DFT results

According to r²SCAN, Mo3Pt (space group P2/m) has a lattice constant a of 2.680 Å, a lattice constant b of 4.196 Å, a lattice constant c of 5.579 Å, a density of 12.92 g/cm³, a mean distance to the nearest neighbour of 2.666 Å and a mean distance from Mo to its 12 nearest neighbours of 2.822 Å. At the r²SCAN level, InMoO4F (space group C2/m, #12) (+1.5% uniaxial strain along [001]) shows a lattice constant a of 9.102 Å, a lattice constant b of 7.109 Å, a density of 4.059 g/cm³, a mean distance to the nearest neighbour of 1.859 Å, a shortest distance from F to its first shell of neighbours of 2.105 Å and a longest distance from F to its first shell of neighbours of 2.120 Å. At the r²SCAN level, intermetallic HfRuCoAl (space group F-43m, #216) shows a lattice constant a of 6.113 Å, a density of 10.63 g/cm³ and a mean distance to the nearest neighbour of 2.647 Å. According to r²SCAN, Zr2WSi2 (space group P4/mbm) has a lattice constant a of 6.699 Å, a lattice constant c of 3.795 Å, a density of 8.240 g/cm³ and a mean distance to the nearest neighbour of 2.562 Å. At the HSE level, ordered BeSn0.5Ge0.5As2 (space group I-4, #82) (-1% biaxial strain in the (001) plane) shows a lattice constant a of 5.445 Å, a lattice constant c of 11.14 Å, a density of 5.117 g/cm³, a mean distance to the nearest neighbour of 2.315 Å, a shortest distance from Sn to its first shell of neighbours of 2.581 Å and a longest distance from Sn to its first shell of neighbours of 2.581 Å. At the r²SCAN level, CaFe2O4-type strontium indate (+1.6% biaxial strain in the (001) plane) shows a lattice constant a of 10.01 Å, a lattice constant b of 3.328 Å, a lattice constant c of 11.38 Å, a density of 6.679 g/cm³, a mean distance to the nearest neighbour of 2.227 Å and a shortest distance from Sr to its first shell of neighbours of 2.556 Å. When SrIn2O4 (Pnma) is measured, a = 9.809, b = 3.265, c = 11.449 Å (diffraction, on the paper's own axes). At the r²SCAN level, Ba4PdP (space group P2/m) (remark: doubtful: the cell may not be fully relaxed) shows a lattice constant a of 7.888 Å, a lattice constant b of 4.642 Å and a lattice constant c of 8.065 Å. According to r²SCAN, strontium lanthanum silver fluoride (Sr2LaAgF8) (space group I4/mmm, #139) has a lattice constant a of 5.792 Å, a lattice constant c of 11.51 Å, a density of 4.935 g/cm³ and a mean distance to the nearest neighbour of 2.456 Å.